1. hexagonal Ta5Si3 [P63/mcm, hexagonal], under biaxial strain of +1% in the (0001) plane: DFT-PBEsol D(E) averaged from about 0.4 eV below to about 0.4 eV above EF 0.648 states/eV per atom
2. B2 InTe: revPBE (remark: doubtful: it includes the strain energy of another functional's geometry) formation energy from the elements -0.05 eV/atom [experimental value: InTe (I4/mcm): formation enthalpy = -71.2 kJ/mol, or -0.369 eV/atom (298.15 K, direct synthesis in a calorimetric bomb)]